| Compound | Symmetry | Method | Remark | Volume [Å³ per atom] | measured |
|---|---|---|---|---|---|
| monoclinic SrLaCuTe3 | P2_1/m, No. 11 | HSE06 | - | 33.4 | - |
| monoclinic La2AlSi | P2_1/m, No. 11 | PBEsol | - | 26.4 | - |
| hexagonal Ru6GaGe | P-6m2, No. 187 | LDA | - | 13.3 | - |
| hexagonal Mg3Y3IrZn2 | P-62m, No. 189 | PBEsol | - | 21.5 | - |
| rhombohedral Zn4CuAg3 | R-3m, No. 166 | PBEsol | - | 14.6 | - |
| Al6AsP5 | Cm | LDA | - | 20.4 | - |
| monoclinic Cs4Co2SeS3F2 | Cm, No. 8 | HSE06 | - | 22.7 | - |
| orthorhombic CrMn3Ni2 | Amm2, No. 38 | MEAM (force field) | - | 11.9 | - |
| monoclinic Mg2Ge2SbAs3 | C2, No. 5 | PBEsol | - | 26.1 | - |
| orthorhombic IrAu2Zn5 | Fmmm, No. 69 | PET-OMAD-S (machine-learned potential) | - | 14.4 | - |
| monoclinic LiAg2VS3Se | Cm, No. 8 | PBEsol | - | 25.6 | - |
| Sr2Pt2Al3 | C2/m | PET-MAD-S 1.6 (machine-learned potential) | - | 22.3 | - |
| monoclinic BiBO3 | P2_1/c, No. 14 | PBEsol | - | 13.0 | volume 13.07 Å³/atom (diffraction) |
| YMnFeSi2 | I-4m2 | PET-OMat-S (machine-learned potential) | - | 15.3 | - |
| Ta2Ge | I4/mcm | r2SCAN+D3(BJ) | - | 16.5 | - |
| monoclinic Ca3SnPb2Hg3O6Cl6 | Cm, No. 8 | PBEsol | - | 20.2 | - |
| orthorhombic PdAu4SnAs2 | Immm, No. 71 | r²SCAN | - | 19.3 | - |
| orthorhombic Ti5ReMo2 | Pmm2, No. 25 | SG4 | - | 15.7 | - |
| rhombohedral KZn4P3 | R-3m, No. 166 | r2SCAN+rVV10 | - | 19.6 | volume 20.19 Å³/atom (200 K, diffraction) |
| monoclinic CuI2Br | P2_1/m, No. 11 | PBEsol | - | 30.9 | - |
| tetragonal CaRuNiSi2 | I-4m2, No. 119 | PBEsol | - | 15.6 | - |
| monoclinic Ge2Mg2S3Te | Cm, No. 8 | HSE06 | - | 21.6 | - |
| monoclinic Hf4Ni3Cu | Pm, No. 6 | PET-OMat-S (machine-learned potential) | - | 16.4 | - |
| AlB2-type YB2 | - | PBEsol | - | 11.8 | volume 11.98 Å³/atom (diffraction) |
| rhombohedral CsZn2BO3Cl2 | R32, No. 155 | SevenNet-l3i5 (machine-learned potential) | - | 24.3 | - |
| cubic CaZnSn | F-43m, No. 216 | r²SCAN | - | 24.6 | CaZnSn (P63mc): volume 23.86 Å³/atom (diffraction) |
| Sr2Pd2Bi3 | C2/m | PET-MAD-S 1.6 (machine-learned potential) | - | 27.7 | - |
| ZrO2 | P42/nmc | MACE-MPA-0 (machine-learned potential) | - | 11.8 | volume 11.16 Å³/atom (diffraction) |
| rhombohedral LaBiFe2O6 | R32, No. 155 | PBEsol | doubtful | 11.2 | - |
| tetragonal MgCdHg2Se4 | P4mm, No. 99 | r²SCAN | - | 23.0 | - |
| BaAgGaGe2 | I-4m2 | r²SCAN | - | 22.9 | - |
| Ru2NiGa3 | P4/mmm | PET-OMat-S (machine-learned potential) | - | 13.4 | - |